{"formula": "Pb5PdRb2", "sg": "Cmcm", "xc": "r2SCAN+rVV10", "total magnetic moment per atom [μB per atom]": 0.0}
{"formula": "PbBaLi2F6", "sg": "R3", "xc": "PBEsol", "calculated E_g [eV]": 5.1}
{"formula": "Ti2Lu5LiO12", "sg": "P-1", "xc": "r2SCANh", "calculated direct band gap [eV]": 4.63, "density [g/cm³]": 8.48}
{"formula": "MgSrGe", "sg": "Pnma", "xc": "HSE06", "total magnetic moment per atom [μB per atom]": 0.0}
{"formula": "FePO4-II", "xc": "r2SCAN+rVV10", "maximum magnetic moment on an individual atom [μ_B]": 3.89, "magnetisation μ_0M [T]": 0.00, "energy gain of the FM state over the most stable alternative spin configuration [meV per magnetic atom]": -37, "experiment": "FePO4 (Pnma): ordered moment 4.15 μB (for Fe, at 2 K, by neutron diffraction, on a powder)"}
{"formula": "MgBr2·9H2O", "sg": "C2/c", "xc": "r2SCAN+D3", "atomic volume [Å^3/atom]": 10}
{"formula": "CoLiSe", "sg": "P4/nmm", "xc": "r2SCAN+rVV10", "density [g/cm³]": 5.42, "E_coh [eV/atom]": 3.70}
{"formula": "barite-type KClO4", "xc": "r2SCAN", "atomic volume [Å^3/atom]": 15, "experiment": "volume 14.80 Å³/atom (120 K, diffraction)"}
{"formula": "Mn24Na5O48", "sg": "P4/m", "xc": "r2SCAN+U", "remark": "the magnetic order is undecided", "total magnetic moment per atom [μB per atom]": 1.0}
{"formula": "K2Hg3Te4", "sg": "C222", "xc": "HSEsol", "calculated direct band gap [eV]": 0.88, "density [g/cm³]": 6.43, "energy relative to competing phases [meV atom⁻¹]": 70}
{"formula": "SnNaN", "sg": "P63mc", "xc": "HSE06", "calculated direct band gap [eV]": 2.14}
{"formula": "NpCe2O6", "sg": "P-3m1", "xc": "r2SCAN", "formation energy per atom [eV/atom]": -3.7}
{"formula": "CaMgNi4H4", "sg": "Pmn21", "xc": "r2SCAN", "formation energy per atom [eV/atom]": -0.2}
{"formula": "Tl11Au3Tb2", "sg": "P4/mmm", "xc": "r2SCAN", "density [g/cm³]": 12.00, "energy relative to competing phases [meV atom⁻¹]": 50, "total DOS at the Fermi energy [per eV per atom]": 0.52}
{"formula": "Mn5SbTe8", "sg": "R-3m", "xc": "r2SCAN+rVV10", "maximum magnetic moment on an individual atom [μ_B]": 4.39, "magnetisation μ_0M [T]": 0.00, "energy gain of the FM state over the most stable alternative spin configuration [meV per magnetic atom]": -129}
{"formula": "CsBiS2", "sg": "R-3m", "xc": "r2SCAN+rVV10", "K_0 [GPa]": 43}